cubic titanium (#225) was studied in r²SCAN (remark: metallic, and in good metals electrons carry most of the heat), where its bulk/shear modulus ratio equals 2.27, its longitudinal elastic wave velocity (vl) equals 5.21 km/s, its S-wave velocity VS equals 2.75 km/s, its Debye-averaged speed of sound equals 3.07 km/s, its T_Debye equals 353 K and its κL,min equals 0.89 W/mK. Experimentally, Ti (P63/mmc) has a longitudinal speed of sound of 6000 m/s (293 K), a transverse speed of sound of 3.12 km/s and a mean speed of sound of 3.539 km/s (polycrystal, 298 K, Debye average of ultrasonic velocities). Experimentally, Ti (α, A3, P63/mmc) has a Debye temperature of 415 K. Within r²SCAN, CuAu3Al (C2/m) is found to have a mean imaginary part of the interband dielectric function from 800 to 2500 nm of 36. Within r²SCAN, cubic Co3Nb3C (#227) is found to have a Vzz at the Nb nucleus of -10.1 ×10²¹ V/m², a ηQ(Nb) of 0.08, an abs(CQ) for Nb of 78.4 MHz, a highest Nb NQR frequency of 13.1 MHz, a Vzz at the C nucleus of -0.16 ×10²¹ V/m² and a ηQ(C) of 0.00. tetragonal Zn5TaTi4 (#123) was studied in r²SCAN, where its plasma frequency ωp equals 4.57 eV, its square root of the mean-square Fermi velocity equals 5.05 ×10⁵ m/s, its ρλ equals 12.5 ×10⁻¹⁶ Ω m², its ωp,min equals 2.98 eV, its largest principal value of ωp equals 5.19 eV and its resistivity scaling figure of merit ρλ for the best axis equals 9.61 ×10⁻¹⁶ Ω m². Within r²SCAN+U, rhombohedral WCe6O12 (#148) is found to have a volume per atom of 15 Å^3/atom. Ca2Cu3AgAl4 (P-4m2) was studied in r²SCAN, where its orbital-resolved DOS at EF for Ca 3d (eV⁻¹ per Ca atom) equals 0.50, its orbital-resolved DOS at EF for Cu 3d (eV⁻¹ per Cu atom) equals 0.10, its orbital-resolved DOS at EF for Ag 4d (eV⁻¹ per Ag atom) equals 0.075 and its orbital-resolved DOS at EF for Al 3p (eV⁻¹ per Al atom) equals 0.65. Within HSE, rhombohedral SnIn3Tl3Br8 (#166) is found to have a calculated minimum vertical gap between the valence and conduction bands of 2.22 eV, a calculated Eg (with SOC) of 2.09 eV and a calculated direct band gap with SOC of 2.09 eV. cubic LiRb2SbCl6 (#225) was studied in r²SCAN+rVV10, where its ∂Eg/∂p equals -24.8 meV/GPa, its calculated band gap volume deformation potential equals 0.65 eV, its calculated aV (lowest direct gap) equals -0.50 eV and its bulk modulus equals 26.3 GPa.